{"compound": "K2Ba2AsP", "space_group": "P-4m2", "method": "DFT-r2SCAN", "remark": "without LO-TO splitting", "highest Γ-point phonon frequency [cm-1]": 191}
{"compound": "BaRh₂GaAs", "space_group": "I4mm", "method": "DFT-PBEsol", "remark": "without LO-TO splitting", "highest Γ-point phonon frequency [cm-1]": 265}
{"compound": "Rb₂K₂BeAsP", "space_group": "R3m", "system": "-1% uniaxial strain along [11-20]", "method": "DFT-r2SCAN", "remark": "without LO-TO splitting", "highest Γ-point phonon frequency [cm-1]": 838}
{"compound": "scandium chloride", "space_group": "Pm3̄m", "method": "DFT (LDA)", "remark": "without LO-TO splitting", "highest Γ-point phonon frequency [cm-1]": 283}
{"compound": "In6N2P2SbAs", "space_group": "P1", "method": "DFT-r2SCAN", "remark": "without LO-TO splitting", "highest Γ-point phonon frequency [cm-1]": 513}
{"compound": "W₂SO₅", "space_group": "P4mm", "system": "+1.5% biaxial strain in the (110) plane, other dimensions held", "method": "DFT-PBEsol", "remark": "doubtful: it relaxed to a cell whose proportions differ from the given one's by over 8%; without LO-TO splitting", "highest Γ-point phonon frequency [cm-1]": 1025}
{"compound": "ruthenium dioxide", "space_group": "P4₂/mnm", "system": "-0.75% biaxial strain in the (001) plane", "method": "DFT-r2SCAN", "remark": "without LO-TO splitting", "highest Γ-point phonon frequency [cm-1]": 730, "experiment": "unstrained RuO2 (rutile, P42/mnm): highest zone-centre phonon = 716 cm⁻¹ (single crystal, B2g, highest of Raman-active modes only, Raman scattering)"}
{"compound": "NbTiMo₂", "space_group": "F4̄3m", "method": "DFT-HSE06", "remark": "without LO-TO splitting", "highest Γ-point phonon frequency [cm-1]": 277}
{"compound": "AgAuICl", "space_group": "Cm", "method": "SevenNet-0 (machine-learned potential)", "remark": "without LO-TO splitting", "highest Γ-point phonon frequency [cm-1]": 294}
{"compound": "Mg2Cd2S3Te", "space_group": "R3m", "method": "DFT-PBEsol", "remark": "without LO-TO splitting", "highest Γ-point phonon frequency [cm-1]": 372}
{"compound": "LuWO4", "space_group": "P2/c", "system": "+1.6% biaxial strain in the (010) plane", "method": "MACE-MPA-0 (machine-learned potential)", "remark": "without LO-TO splitting", "highest Γ-point phonon frequency [cm-1]": 690}
{"compound": "Ti₄Ru", "space_group": "I4/m", "system": "on the lattice of Zr4Ru", "method": "PET-MAD-S 1.6 (machine-learned potential)", "remark": "without LO-TO splitting", "highest Γ-point phonon frequency [cm-1]": 213}
{"compound": "anatase TiO2", "space_group": "I41/amd", "system": "+1% biaxial strain in the (100) plane", "method": "DFT-PBEsol", "remark": "without LO-TO splitting", "highest Γ-point phonon frequency [cm-1]": 628, "experiment": "unstrained TiO2 (anatase, I41/amd): highest zone-centre phonon = 639 cm⁻¹ (powder, Raman)"}
{"compound": "3R-silver indium oxide", "method": "DFT-PBEsol", "remark": "without LO-TO splitting", "highest Γ-point phonon frequency [cm-1]": 602, "experiment": "highest zone-centre phonon = 614 cm⁻¹ (3-layer polytype, powder, Raman)"}
{"compound": "TaMo₅", "space_group": "P2/m", "system": "+2% uniaxial strain along [100]", "method": "EAM (force field)", "remark": "without LO-TO splitting", "highest Γ-point phonon frequency [cm-1]": 274}
{"compound": "In₄SSe", "space_group": "C2/m", "system": "+2% biaxial strain in the (001) plane", "method": "PET-OMAD-S (machine-learned potential)", "remark": "without LO-TO splitting", "highest Γ-point phonon frequency [cm-1]": 170}
{"compound": "Sn₂As₂STe₄", "space_group": "P3̄m1", "method": "r²SCAN+rVV10", "remark": "without LO-TO splitting", "highest Γ-point phonon frequency [cm-1]": 208}
{"compound": "FrRb₂TaO₄", "space_group": "I4̄2m", "system": "-1% biaxial strain in the (001) plane", "method": "DFT-r2SCAN", "remark": "without LO-TO splitting", "highest Γ-point phonon frequency [cm-1]": 834}
{"compound": "PdSn2", "space_group": "Fm-3m", "system": "+3% uniaxial strain along [001]", "method": "DFT-HSE06", "remark": "doubtful: the k-mesh, or the interpolation on it, may be too coarse; without LO-TO splitting", "highest Γ-point phonon frequency [cm-1]": 140}
{"compound": "Lu3AgO6", "space_group": "P2/m", "method": "DFT-PBEsol", "remark": "without LO-TO splitting", "highest Γ-point phonon frequency [cm-1]": 674}
{"compound": "LiZrIrPb", "space_group": "F4̄3m", "method": "PET-MAD-S 1.6 (machine-learned potential)", "remark": "without LO-TO splitting", "highest Γ-point phonon frequency [cm-1]": 338}
{"compound": "Ru₃Ga", "space_group": "Fm3̄m", "system": "on the lattice of Fe3Ga", "method": "DFT-r2SCAN", "remark": "without LO-TO splitting", "highest Γ-point phonon frequency [cm-1]": 285}
{"compound": "Li₂HgBr₄", "space_group": "I4̄2m", "system": "at 1.5 GPa", "method": "DFT-PBEsol", "remark": "without LO-TO splitting", "highest Γ-point phonon frequency [cm-1]": 354}
{"compound": "Ga₂Al₃As₃Sb₂", "space_group": "Imm2", "system": "-1.5% biaxial strain in the (001) plane", "method": "DFT-r2SCAN", "remark": "without LO-TO splitting", "highest Γ-point phonon frequency [cm-1]": 378}